Hf₂ZrS₆, 2D form; PBEsol; VBM depth below vacuum: 6.31 eV
CoFe2O4 (Fd-3m); PBE; unit-cell edge length a: 8.137 angstrom; density: 5.785 g/cm³ [lab value: a = 8.391 Å (powder XRD), density = 5300 kg/m³ (literature input to plate model)]
trigonal Hf₂TaC₃ (101̄0) surface (P3̄m1), film thickness 8.3 Å; r²SCAN; density of states within about 0.2 eV of the Fermi energy: 0.281 states/eV per atom
InSn (I-4m2); MACE-MPA-0 (machine-learned potential); atomic volume: 28.0 Å³ per atom